Simulation summary

Crystal  Symmetry  System  Method  Remark  Result  expt.
TiO$_2$(B)  C2/m  As$_\text{O}$ defect (site 2 of 4), 1 in 24  DD-r2SCANH  -  computed maximum gap around the Fermi energy 2.194 eV; computed electronic gap between occupied and empty levels 1.896 eV; net magnetic moment of the simulation cell (spin only) 1 μB; maximum site-projected spin moment 0.676 μB  TiO2 (TiO2 (B), C2/m): band gap = 3.0 eV (n-type)
La$_2$MgBaO$_5$  Immm  -  hybrid DFT (HSE06)  -  volume per atom 15.5 Å3/atom  -
W$_2$B$_3$  Imm2  V$_\text{W}$[0] defect (8-fold site), 25-atom cell  hybrid DFT (HSE06)  -  mean density of states in a window of roughly ±0.4 eV centred on E$_F$ 0.190 states/eV per atom  -
PdPtCo$_3$  R3m  (11$\bar{2}$0) slab, 9.2 Å film  optPBE-vdW  -  E$_{vac}$ − E$_F$ 4.79 eV  -
Pt$_8$Ti  I4/mmm  -  DFT (r2SCAN)  -  cell parameter a 8.350 Å; cell length c 3.912 Å; crystallographic density D$_x$ 19.59 g/cm^3; mean nearest-neighbour (NN) spacing 2.726 Å; shortest interatomic contact 2.703 Å  a = 8.312, c = 3.897 Å (diffraction)
β-KBH$_4$  -  (100) slab, 7.0 Å film  DFT (r2SCAN)  -  ionization potential (IP) 6.63 eV  -
Rh$_4$P$_4$Se$_3$S  R3  -  DFT (PBEsol)  doubtful  average electron effective mass 1.06 m₀  -
InCuTiMg  P4mm  (110) slab, 4.3 Å film  BEEF-vdW  doubtful: it includes the strain energy of another functional's geometry  surface formation energy 1.03 J/m2  -